## rhombohedral K$_{2}$Sn$_{2}$O$_{3}$
HSE06 results
calculated largest energy gap near the Fermi level: 2.131 eV
calculated HOMO-LUMO gap: 2.131 eV

## TiMo2ReS8 (Pmm2), neutral Ti-on-Mo antisite (site 1 of 2), 24-atom cell
optB88-vdW results
near-Fermi-level density of states (DOS, window half-width ≈ 0.4 eV): 0.308 states/eV per atom

## Sc2GaAlO6 (R3), neutral Sc vacancy (site 1 of 2), 40-atom cell
r²SCAN results
net spin magnetic moment per cell: 3 μ_B
largest single-site spin moment (m$_{max}$): 0.604 μ_B

## BiSbTe$_{3}$ (R3m)
LDA results
formation energy from the elements: -0.2 eV/atom

## copper silver oxide (CuAg$_{3}$O$_{2}$) (R-3m)
LDA results
atomic volume: 15 A^3/atom

## tantalum tungsten telluride (TaWTe$_{4}$) (P-6m2), As replacing Te (next to 3 W), substituted fraction x = 1/16
rev-vdW-DF2 results
cell parameter a: 3.599 Å
unit-cell parameter c: 13.75 Å
avg. dopant–NN distance (3 neighbors): 2.562 Å
atomic volume change ΔΩ/Ω$_{0}$: -1.884 %

## hexagonal close-packed Rh
PBEsol results
near-Fermi-level density of states (DOS, window half-width ≈ 0.2 eV): 1.718 states/eV per atom
average electron speed at the Fermi level: 3.928 10⁵ m/s

## Mo$_{4}$S$_{4}$SeTe$_{3}$ (P3m1), Sb replacing Te (site 3 of 3), substituted fraction x = 1/9
rev-vdW-DF2 results
substitutional energy: 0.7 eV

## InAlAsSb (R3m), (11-20) slab, 6.4 Å slab
LDA results
valence band maximum below the vacuum level: 5.1 eV

## D022 TiAl$_{3}$, (1 0 0) slab, 9.5 Å slab
r²SCAN results
work function φ: 4.4 eV

## GeBi$_{2}$Te$_{4}$ (R3m)
rev-vdW-DF2 results
atomic volume: 33 A^3/atom
measured: GeBi2Te4 (R-3m): volume 29.61 Å³/atom (diffraction)

## NiAl3 (Cmmm), neutral Al vacancy (next to 8 Al and 4 Ni), 32-atom cell, Ni-rich
r²SCAN results
remark: doubtful
E$_{f}$: 0.8 eV